{"compound": "CaMgGe3 (211)", "space_group": "Pm-3n", "method": "r2SCAN", "work function [eV]": 3.42}
{"compound": "B2 ScRh", "method": "r2SCAN", "ΔEf [eV per atom]": -1.08, "measured": "formation enthalpy = -189 kJ/mol"}
{"compound": "TiSi2O6", "space_group": "C2/c", "method": "r2SCAN", "incompressibility [GPa]": 114}
{"compound": "PtRhSbTe3", "space_group": "P21", "method": "r2SCAN+rVV10", "magnetic moment [Bohr magnetons per atom]": 0.00}
{"compound": "SrLaScGeO6", "space_group": "R3", "system": "(01-15) surface", "method": "r2SCAN", "γ_surf [J/m^2]": 1.25}
{"compound": "Na4BiNb3O12", "space_group": "R-3", "method": "r2SCAN", "incompressibility [GPa]": 80}
{"compound": "Ba6Al2Te3O18", "space_group": "Immm", "system": "(310) surface", "method": "r2SCAN", "γ_surf [J/m^2]": 0.89}
{"compound": "Ca15Ag16Zn(PO4)16", "space_group": "P1", "method": "r2SCAN", "mass density [g/cc]": 4.73, "energy relative to competing phases [meV per atom]": 24, "crystal binding energy relative to isolated atoms [eV per atom]": 5.15}
{"compound": "TiHgGa2", "space_group": "P4/mmm", "method": "r2SCAN", "mass density [g/cc]": 9.53, "energy relative to competing phases [meV per atom]": 175, "crystal binding energy relative to isolated atoms [eV per atom]": 2.89, "density of states at the Fermi energy [per eV per atom]": 0.37}
{"compound": "Ra2Hf6N9", "space_group": "P-31m", "method": "r2SCAN", "incompressibility [GPa]": 152}
{"compound": "BaHfTi2N4", "space_group": "P4/nmm", "method": "PBEsol", "shear modulus [GPa]": 58, "elastic modulus (E) [GPa]": 154}
{"compound": "Ba2ScInSnO3", "space_group": "P4/nmm", "method": "r2SCAN", "mass density [g/cc]": 6.01, "energy relative to competing phases [meV per atom]": 31, "crystal binding energy relative to isolated atoms [eV per atom]": 5.19, "density of states at the Fermi energy [per eV per atom]": 0.06}
{"compound": "perovskite cadmium titanate (120)", "space_group": "Pnma", "method": "r2SCAN", "γ_surf [J/m^2]": 1.10}
{"compound": "Hg5Cd12SnSe6S12", "space_group": "Cm", "method": "r2SCAN+rVV10", "ΔEf [eV per atom]": -0.57}
{"compound": "Be4GeS6", "space_group": "I-42d", "system": "(103) surface", "method": "r2SCAN", "remark": "may be polar", "γ_surf [J/m^2]": 0.75}
{"compound": "CsTh6Ga2Al5Ge2Si9", "space_group": "P-6m2", "method": "r2SCAN", "shear modulus [GPa]": 40, "elastic modulus (E) [GPa]": 102}